MS2 gives cristobalite-type boron phosphate a calculated direct band gap of 8.31 eV. HSEsol predicts that trigonal magnesium antimonide (space group P-3m1) has a formation enthalpy of -0.49 eV atom⁻¹. Measurements on Mg3Sb2 (P-3m1) find a formation enthalpy of -240 kJ/mol (298 K, thermochemical tables). revPBE gives rhombohedral bismuth telluride (space group R-3m) (remark: it relaxed far from the starting structure; the highest of several in any direction) a Γ-point LO phonon wavenumber of 136 cm^-1. revPBE+D3 predicts that cubic Pd2ZrGa (space group Fm-3m) has an a of 6.343 angstrom. Measurements on it find a = 6.375 Å (polycrystal, powder XRD). SCAN gives beta-lead(II) fluoride a calculated direct band gap of 4.97 eV. When it is measured, the band gap is 5.0 eV (cubic). HSE06+D3 predicts that MnP-type iridium monosilicide has a net magnetic moment μ of 0.07 μB/atom. LAK gives monoclinic RbPb2Cl5 (space group P21/c) a calculated direct band gap of 4.38 eV. Measurements on it find a band gap of 4.83 eV (monoclinic). PBEsol predicts that L10 FePt (space group P4/mmm) has a cell volume per atom of 13.3 Å^3/atom. Measurements on it find a volume of 13.80 Å³/atom (diffraction).